1. monoclinic Pb$_{4}$SnS$_{2}$Se$_{3}$ (C2/m), O$_{i}$[0] defect, 30 atoms/cell: HSE06@PBE calculated largest gap near E$_{F}$ 0.438 eV, calculated E$_{gap}$ (HOMO-LUMO) 0.438 eV
2. gallium phosphide: PBEsol+D3 polycrystalline P-wave velocity 6.175 km s⁻¹, isotropic aggregate V$_{S}$ 3.490 km s⁻¹, Debye temperature from elastic constants 423.6 K; vs experimental value: longitudinal speed of sound 6.32 km/s (298 K), transverse speed of sound 3.75 km/s, Debye temperature 450 K (zincblende, 0 K)
3. rhombohedral KO$_{3}$Br(11$\bar{2}$0) slab (R3m), thickness t = 14.8 Å: PBEsol+D3 ionisation energy 6.38 eV
4. rhombohedral molybdenum trifluoride (R$\bar{3}$c): vdW-DF-cx maximum local spin moment 2.313 μB; vs experimental value: ordered moment 3 μB (distorted ReO3 type, for Mo)
5. rhombohedral ScAlN$_{2}$(11$\bar{2}$0) slab (R$\bar{3}$m), thickness t = 7.6 Å: HSE06 hybrid DFT calculated E$_{g}$ (direct) 1.614 eV
6. monoclinic Hf$_{2}$S$_{2}$SeTe (Pm), freestanding sheet, thickness of 2 layers: PBE+D3(BJ) (remark: doubtful) work function Φ 4.94 eV
7. Ta2WMo2 (C2/m), (100) surface, 6.5 Å film: EAM (force field) surface energy 2.38 J m⁻²
8. cubic Li$_{3}$Pb (Fm$\bar{3}$m), Vac$_{Li}$[0] defect (next to 8 Li), 32 atoms/cell: DFT (PBEsol) density of states N(E) averaged over approximately E$_{F}$ ± 0.4 eV 0.347 states/eV per atom
9. VWSi (P-62m): LAK density of states N(E) averaged over approximately E$_{F}$ ± 0.4 eV 0.481 states/eV per atom
10. monoclinic Si$_{5}$C$_{3}$Ge$_{2}$(100) slab (C2), thickness t = 3.8 Å: RPBE (remark: doubtful: it includes the strain energy of another functional's geometry) surface energy 1.34 J m⁻²
11. monoclinic SnGeSi$_{8}$C$_{10}$ (Pm): PBE0 calculated bandgap energy 2.78 eV
12. trigonal HfNbCN (P3m1), O$_{N}$ defect, 1 in every 9 substituted: DFT (PBE) density of states N(E) averaged over approximately E$_{F}$ ± 0.4 eV 0.217 states/eV per atom
13. trigonal CaCuAlSb$_{2}$(11$\bar{2}$0) slab (P3m1), thickness t = 4.4 Å: DFT (PBEsol) E$_{vac}$ − E$_{CBM}$ 3.36 eV
14. rhombohedral In$_{2}$Al$_{3}$As$_{5}$(11$\bar{2}$0) slab (R3m), thickness t = 8.3 Å: DFT (PBE) (remark: doubtful: it includes the strain energy of another functional's geometry) surface energy 0.57 J m⁻²
15. rutile magnesium fluoride(110) slab (P4$_{2}$/mnm), thickness t = 9.8 Å: DFT (PBEsol) calculated bandgap energy 5.85 eV; vs experimental value: bulk MgF2 (P42/mnm): band gap 12.4 eV (reflectance)
16. 2H-aluminum phosphide(10$\bar{1}$0) slab, thickness t = 13.4 Å: DFT (PBEsol) E$_{vac}$ − E$_{CBM}$ 4.05 eV
17. rhombohedral Ba$_{2}$PCl(11$\bar{2}$0) slab (R$\bar{3}$m), thickness t = 11.4 Å: HSE06@PBE ionisation energy 3.39 eV
18. B2 AlRu (Pm$\bar{3}$m), Cu$_{Ru}$ defect, 1 in every 16 substituted: DFT (PBE) energy of substitution 0.18 eV
19. ZnGePAs (R3m): DFT (PBEsol) cell parameter a 3.919 Å, lattice constant c 19.11 Å, density 4.780 g/cm3, avg. NN distance r$_{NN}$ 2.347 Å, minimum interatomic distance 2.286 Å
20. tetragonal Hf$_{2}$RuNi (P4/mmm): WC (remark: doubtful: it includes the strain energy of another functional's geometry) E$_{f}$ -0.59 eV/atom
21. hexagonal close-packed silver(0001) slab, thickness t = 7.0 Å: SCC-DFTB (tight binding) surface energy 1.12 J m⁻²; vs experimental value: Ag (Fm-3m): mean surface energy 1.14 J/m² (crystal-vapor)
22. corundum-type indium oxide(0001) slab (R$\bar{3}$c), thickness t = 9.8 Å: PBE0@PBE E$_{vac}$ − E$_{CBM}$ 4.60 eV; vs experimental value: In2O3 (Ia-3): electron affinity 4.5 eV
23. tetragonal AlGaAs$_{2}$ (P4/mmm): r2SCAN meta-GGA (remark: doubtful) mixing energy relative to AlAs and GaAs in the Fm$\bar{3}$m structure 3.861 meV/atom
24. tetragonal Pb$_{3}$S$_{2}$Se(110) slab (I4/mmm), thickness t = 12.0 Å: MACE-MPA-0 (machine-learned potential) surface energy 0.13 J m⁻²